Calculated properties

| compound | symmetry | system | theory | remark | result | experimental value |
|---|---|---|---|---|---|---|
| monoclinic Ag2CdGeSeTe3 | Cm, No. 8 | [100] axis strained uniaxially by -1% | GGA-PBEsol | - | cell volume per atom 29.6 Å3/atom | - |
| rock-salt GaTe | Fm-3m | +2.25% biaxial strain in the (001) plane | PET-MAD-S 1.6 (machine-learned potential) | - | cell volume per atom 25.9 Å3/atom | unstrained GaTe (C2/m): volume 29.94 Å³/atom (diffraction) |
| cubic CLiSc | F-43m, No. 216 | [111] axis strained uniaxially by +2% | SCAN | - | computed bandgap 1.18 eV | - |
| cubic CuGaY2 | Fm-3m, No. 225 | - | LDA | - | cell volume per atom 20.5 Å3/atom | - |
| orthorhombic CNV2 | Amm2, No. 38 | - | vdW-DF-cx | - | computed bandgap 0.00 eV | - |
| tetragonal In2La4O | I4/mmm, No. 139 | - | GGA-PBEsol | - | heat of formation -1.09 eV atom⁻¹ | - |
| Tl2Ga2AlAs5 | R3m | - | GGA-PBEsol | - | lowest zone-center optical phonon frequency (negative if imaginary) 24.50 cm-1 | - |
| tetragonal diindium pentatelluride | I4/m, No. 87 | - | LDA | - | lowest zone-center optical phonon frequency (negative if imaginary) 41.50 cm-1 | - |
| tetragonal ordered TiMoGe0.5Si0.5 | P4mm, No. 99 | in the Ti2V2GeSi lattice | r²SCAN | - | ρλ along the c-axis 19.26 10⁻¹⁶ Ω m² | - |
| hexagonal Ag3LaNi2 | P6/mmm, No. 191 | - | OFR2 | - | cell volume per atom 17.7 Å3/atom | - |
| rhombohedral AuLaMgPt | R3m, No. 160 | - | r²SCAN | - | unit-cell edge length a 4.589 Å; lattice parameter c 14.75 Å; D_calc 10.28 g/cm³; average nearest-neighbour interatomic distance 2.835 Å | - |
| rhombohedral BiO12Y6 | R-3, No. 148 | biaxially strained by -1.5% in the (11-20) plane | GGA-PBEsol | without LO-TO splitting | highest-frequency Γ mode without LO–TO splitting 632 cm-1 | - |